DFT results

| formula | symmetry | system | functional | remark | result | measured |
|---|---|---|---|---|---|---|
| Ti3IrSi4 | Pm, No. 6 | -1% uniaxial deformation along [001] | DFT (PBEsol) | - | lattice constant a 4.908 Å; lattice constant b 3.779 Å; lattice constant c 6.076 Å; density 6.607 g/cm³; mean distance to the nearest neighbour 2.476 Å; shortest distance from Si to its first shell of neighbours 2.426 Å | - |
| TcO3 | Pm-3m, No. 221 | - | r2SCAN meta-GGA | - | mean Fermi velocity 7.743 10⁵ m/s; shear modulus (Hill average) 127.4 GPa; Young's modulus (Hill average) 323.9 GPa; elastic constant C11 596.0 GPa; elastic constant C12 55.52 GPa; elastic constant C44 72.91 GPa | - |
| alumotantite (AlTaO4) | - | biaxial ε∥ = -1%, (001) plane | HSE06 hybrid DFT | - | calculated band gap 4.89 eV | - |
| NdB6 | Pm-3m | - | r2SCAN meta-GGA | - | volume 10.2 Å³/atom | volume 10.05 Å³/atom (diffraction) |
| Sb | - | ultrathin sheet | r2SCAN meta-GGA | - | ionization energy 5.11 eV | - |
| GaAlAs2 | P3m1, No. 156 | P3m1 chemical order, 33% hetero-pairs | DFT-LDA | doubtful: it includes the strain energy of another functional's geometry | energy of formation -0.40 eV/atom | - |
| Ti2TaNbW4 | P2/m, No. 10 | ε = +1.5% along [100], all other strain components zero | DFT (PBEsol) | - | calculated band gap 0.00 eV | - |
| SrNiPt | Imma, No. 74 | - | DFT (PBEsol) | - | energy of formation -0.47 eV/atom | - |
| BN | - | ultrathin sheet | HSE06@PBE | - | ionization energy 6.62 eV | - |
| W2AlN | P6_3/mmc, No. 194 | - | PET-OMat-S (machine-learned potential) | - | elastic constant C44 107.2 GPa | - |
| HfSiO4 | Cmmm | - | GW (G0W0 from LDA) | - | calculated smallest direct gap 4.029 eV | - |
| SnSi3O8 | R3m, No. 160 | under 2.5 GPa pressure | DFT-LDA | - | lattice constant a 5.370 Å; lattice constant c 27.22 Å; density 2.426 g/cm³; mean distance to the nearest neighbour 1.617 Å; shortest distance from O to its first shell of neighbours 1.573 Å; longest distance from O to its first shell of neighbours 1.625 Å | - |